Formula; Symmetry; System; Method; Remark; Result; experimental value
AsGaIn₅P₅; P3m1; under biaxial strain of -1% in the (11-20) plane; DFT (PBEsol); doubtful: the gap is so narrow that the bands may be crossed or inverted; calculated minimum vertical band gap 0.135 eV; -
HfPtS4; P-3m1; -; HSE06+D3; -; calculated minimum vertical band gap 2.213 eV; -
Cd₂Cs₂S₄Sr; C2/m; -; WC; -; calculated minimum vertical band gap 1.912 eV; -
BiBr₅IInK₂; P1; -; HSE06 hybrid DFT; -; calculated minimum vertical band gap 1.838 eV; -
ZnO (zinc(II) oxide); I4cm; under biaxial strain of -3% in the (110) plane; DD-r²SCANH; -; calculated minimum vertical band gap 3.367 eV; unstrained ZnO (wurtzite, P63mc): band gap = 3.37 eV
AgI; Cmme; -; TASK; -; calculated minimum vertical band gap 3.490 eV; AgI (P63mc): band gap = 2.8 eV
LiC2O2; C2/m; +2% biaxial strain in the (010) plane, other dimensions held; HSE06 hybrid DFT; -; "calculated minimum vertical band gap 4.132 eV; strain energy per atom 3.099 meV per atom; mean in-plane stress (negative in compression) 2.106 GPa"; -
InOF (indium oxyfluoride); P2₁/c; in the unit cell of ScOF; HSE06 hybrid DFT; -; calculated minimum vertical band gap 2.981 eV; -